r²SCAN gives ThB₆ [No. 221] (+0.8% biaxial strain in the (001) plane) a lowest Γ-point phonon frequency excluding acoustic modes (imaginary reported as negative) of 171.5 cm^-1. optB86b-vdW gives GeTiCSn [No. 160] (remark: doubtful: it includes the strain energy of another functional's geometry) a formation energy of 0.23 eV atom⁻¹. PET-OMAD-S+D3(BJ) (machine-learned potential) gives In₃PAsSb [No. 44] a Debye temperature from elastic constants of 216.6 K. In experiments on NbAs (I41md), the volume is 17.39 Å³/atom (diffraction). r²SCAN predicts that NbAs [No. 109] has a volume of 17.6 Å³/atom. When PbSe (Fm-3m) is measured, the volume is 28.45 Å³/atom (120 K, diffraction). GGA-PBE predicts that clausthalite (PbSe) has a volume of 30.1 Å³/atom. GGA-PBEsol gives Pb₃ZnSe₄ [No. 166] (at 6 GPa) a volume of 23.6 Å³/atom. PET-OMat-S (machine-learned potential) predicts that GeSiN₂O [No. 8] has a volume of 13.0 Å³/atom. LAK gives K₃MoI₆ [No. 225] (on the lattice of K3MoBr6) (remark: doubtful) an electron band mass of 0.83 m0. rSCAN gives Mg₆As₃Bi [No. 166] (+1.5% biaxial strain in the (0001) plane) a theoretical electronic band gap of 0.00 eV. When PbS (Fm-3m) is measured, the bulk modulus is 52.9 GPa. LDA gives galena (PbS) [No. 225] a compression modulus of 64 GPa. GGA-PBE gives Ta₅VN₃ [No. 8] a volume of 13.1 Å³/atom. RPBE predicts that CoTe [No. 194] has a volume of 18.0 Å³/atom.